DFT-PBE predicts that Hf2ZrTiO8 (C2/m) ((001) plane strained biaxially by -2.25%) has an elastic strain energy of 12.21 meV per atom and a half-trace of the in-plane stress tensor (compression negative) of -6.925 GPa. PET-OMat-S (machine-learned potential) predicts that zinc-blende cadmium sulfide ((001) plane strained biaxially by -2%) has a V/N of 25.8 Å3/atom. Experimentally, unstrained CdS (F-43m) has a volume of 24.81 Å³/atom (diffraction). MACE-MPA-0 (machine-learned potential) predicts that ScNbO4 (scandium niobate) (P-4m2) (under 8 GPa) (remark: without LO-TO splitting) has a highest optical phonon frequency at Γ of 652 cm-1. DFT-PBE gives SnZr2GeO8 (Pmm2) a theoretical bandgap energy of 0.97 eV.